First-principles data

According to rev-vdW-DF2, demicheleite-(Cl) (BiSCl) has a density of 5.92 g/cm³ and an energy above competing phases of -35 meV/atom. Measurements on it find a density of 6.04 g/cm³ (298 K, X-ray). According to GGA-PBE, orthorhombic Ba2SnBi2 (#44) has a density of 6.93 g/cm³, an energy above competing phases of 32 meV/atom, a cohesive energy of 3.12 eV/atom and a states at Fermi level of 0.47 per eV per atom. At the r²SCAN level, orthorhombic Na2TaNbS4 (#51) shows a net magnetic moment of 0.00 μB/atom. At the r2SCAN+rVV10 level, cubic Cs2TeI6 (#225) shows a density of 4.81 g/cm³, an energy above competing phases of -82 meV/atom and a cohesive energy of 2.37 eV/atom. In experiments on it, the density is 4.7 g/cm³ (cubic). According to r2SCAN+U+rVV10, orthorhombic MnBr2 (#58) has a density of 4.50 g/cm³ and an energy above competing phases of 39 meV/atom. When MnBr2 (P-3m1) is measured, the density is 4.385 g/cm³ (298 K, specific gravity 25/4 C). According to PBEsol, at 300 K with vibrations, rhombohedral YThSbP (#160) has a volume at 300 K with vibrations by PBEsol of 26.58 Å³ per atom. At the GGA-PBEsol level, monoclinic CsRbCoH5 (#11) shows a strongest infrared line of 1278 cm⁻¹, a strength of the strongest infrared line of 3411 km/mol per formula unit, a strength per volume of all the infrared lines of 63.44 km/mol per Å³, a share of the strongest infrared line in the strength of all of 40 % and a highest vibration at Γ, without the longitudinal shift of 1853 cm⁻¹. According to r2SCAN+D4, zavaritskite (BiOF) has a volume of 14.4 Å³/atom. Experiment gives it a volume of 14.66 Å³/atom (diffraction). At the r2SCAN+rVV10 level, KNb(BO3)2 (R-3) (remark: without LO-TO splitting) shows a highest zone-center phonon frequency of 1229 cm-1. At the G0W0 from r2SCAN level, orthorhombic GaSnO(BO3) (#31) (gap: G0W0) shows a calculated least direct gap by G0W0, before the exciton of 4.91 eV. According to PBEsol, for the best-conducting or the mean polarisation, orthorhombic CaZnGa (#44) (wavelength: 633, thickness: 10) has an energy of the lowest plasmon for the best-conducting or the mean polarisation of 12.44 eV. According to r2SCAN+rVV10, cubic SrI2 (#225) has a lowest optical vibration of 88 cm⁻¹ and a top vibration frequency of 138 cm⁻¹. At the r2SCAN+rVV10 level, monoclinic RaSnS2 (#12) shows a density of 5.45 g/cm³ and a cohesive energy of 4.25 eV/atom. According to r²SCAN, Cs2NaSbF6 (R3m) has a density of 2.99 g/cm³, an energy above competing phases of 166 meV/atom and a cohesive energy of 3.72 eV/atom. At the r2SCAN+rVV10 level, tetragonal Li4CuAlSi2 (#115) shows a volume of 13.2 Å³/atom. According to r²SCAN, Ag2ZrTeO6 (R-3) has a net magnetic moment of 0.00 μB/atom.